According to Stillinger-Weber (force field), ordered Cd0.5Zn0.5Se [#8] (biaxial ε∥ = -0.8%, (001) plane) has a V/N of 24.9 A^3/atom.

According to PBE+U, Ba2VPtO6 [#225] has a V/N of 13.2 A^3/atom.

According to LDA, NbMoTiVSi4 [#25] (biaxial ε∥ = +1.2%, (010) plane) has a V/N of 14.3 A^3/atom.

At the MACE-MPA-0 (machine-learned potential) level, TaSbO5 [#107] (under an applied pressure of 3 GPa) shows a V/N of 18.5 A^3/atom.

At the LDA level, InPO4 [Pnma] (-2.4% uniaxial strain along [010]) shows a V/N of 12.0 A^3/atom. As measured, unstrained InPO4 (Cmcm) has a volume of 11.75 Å³/atom (diffraction).

According to PBEsol, HfTa3Si4 [#59] has a V/N of 15.8 A^3/atom.

At the LDA level, Mo2S3Se [P3m1] shows a V/N of 17.5 A^3/atom.

According to MEAM (force field), PdCu5 [#12] has a V/N of 12.1 A^3/atom.